Simulation summary

Calculations on Al5Sb3Te3 (Pmm2) (+1.5% biaxial strain in the (001) plane) with DFT (PBEsol) yield a calculated minimum direct energy gap of 0.728 eV.

Calculations on GeSi₅Sn₆ (P3m1) ((11-20)-plane biaxial strain: +0.75%) with GFN1-xTB (tight binding) yield an E_strained − E_unstrained of 1.052 meV/atom and an average of the two in-plane principal stresses (tension taken as positive) of 0.835 GPa.

With SOGGA, we obtain for RuPd5 (C2/m) (-1.6% uniaxial strain along [100]) a cell volume per atom of 14 Å³ per atom.

Calculations on Na2MnSnSe4 (I-4) with DFT (LDA) yield a maximum site-projected spin moment of 4.178 Bohr magnetons.

With DFT (r2SCAN), we obtain for Cu₆Pd₂SbSn₃ (Pmm2) a DOS within ~0.4 eV of EF of 0.382 states/eV per atom.

With hybrid DFT (HSE06), we obtain for Pb₂SSnSrTe₃ (Pm) (+2% [100] uniaxial strain) a calculated band gap of 1.1 eV.

With N12, we obtain for Mg₄SSe₂Te (Aem2) a formation energy of -1.0 eV/atom.

Calculations on C₃MoTaTi₂ (P-1) (P-1-ordered, unlike-pair fraction 80%) with PET-MAD-S 1.6 (machine-learned potential) yield a formation energy of -0.7 eV/atom.

Calculations on Hf₃Ti₃V₂ (Immm) with SOGGA yield a DOS within ~0.2 eV of EF of 1.918 states/eV per atom.

Calculations on Co₂IrNb (Amm2) (+2% [010] uniaxial strain) with DFT (PBEsol) yield a DOS within ~0.2 eV of EF of 0.833 states/eV per atom, an E_strained − E_unstrained of 5.673 meV/atom and a uniaxial stress σ (positive in tension) of 7.145 GPa.

With PET-OMat-S+D3(BJ) (machine-learned potential), we obtain for C₆H₇N₃O₃ (P2₁/c) (+1.6% equibiaxial strain in (001), other strain components zero) an E_strained − E_unstrained of 0.772 meV/atom and an average of the two in-plane principal stresses (tension taken as positive) of 0.802 GPa.

Calculations on chalcopyrite LiInTe2 (I-42d) with DFT (PBEsol) yield a total (electronic + ionic) dielectric constant of 10. In experiments on it, the static permittivity is 7.9 (tetragonal).

With PET-MAD-S 1.6 (machine-learned potential), we obtain for BaCrO₄ (I4₁/a) (-1.5% [100] uniaxial strain) a cell volume per atom of 16 Å³ per atom. In experiments on unstrained BaCrO4 (Pnma), the volume is 15.38 Å³/atom (diffraction).

Calculations on RuS₄Sr₂ (I4/mmm) with MACE-MPA-0 (machine-learned potential) (remark: without LO-TO splitting) yield a maximum zone-center phonon frequency (no LO-TO splitting) of 289 1/cm.

Calculations on HfO₈Sb₂Sr (P-3m1) with DFT (r2SCAN) yield a median optical transition energy of 8.520 eV.

With WC, we obtain for CuGaMg₄ (I422) a calculated band gap of 0.0 eV.

Calculations on CsCl-type GaIr (Pm-3m) with DFT (PBEsol) yield an energy relative to the Pnma phase of -117.0 meV/atom.

With AM05, we obtain for NbRh₆Ta (P4/mmm) (remark: doubtful: it includes the strain energy of another functional's geometry) a formation energy of -0.6 eV/atom.

With DFT (r2SCAN), we obtain for chalcopyrite-type P₂SiZn an electron effective mass of 0.35 m_e. Experimentally, it has an electron mass of 0.11 m_e (300 K, Hall effect).

With DFT (PBEsol), we obtain for Ag₂SmZn (C2/c) a mean bond length between the Sm site and its 12 nearest neighbours of 3.161 Å.

With PET-OMAD-S (machine-learned potential), we obtain for Au₂CaGa₂Sr (P-3m1) a cell volume per atom of 23 Å³ per atom.

With hybrid DFT (HSE06), we obtain for AuAg (P4/nmm) (remark: doubtful: it includes the strain energy of another functional's geometry) an energy relative to the P21/m phase of 41.21 meV/atom.

Calculations on Fr₈P₃Pd₄Sb (Imm2) with PET-MAD-S 1.6 (machine-learned potential) yield a GH of 6.97 GPa, a Young's modulus (Voigt–Reuss–Hill average) of 18.94 GPa, a Poisson's ratio (Voigt–Reuss–Hill average) of 0.358, a polycrystalline longitudinal sound velocity of 2.147 km s⁻¹, a shear sound speed (polycrystalline) of 1.009 km s⁻¹ and a Debye temperature from elastic wave velocities of 101.7 K.

With DFT (LDA), we obtain for C₂HgN₂Se₂ (P2₁/c) a hole effective mass (harmonic mean over directions) of 1.162 m_e.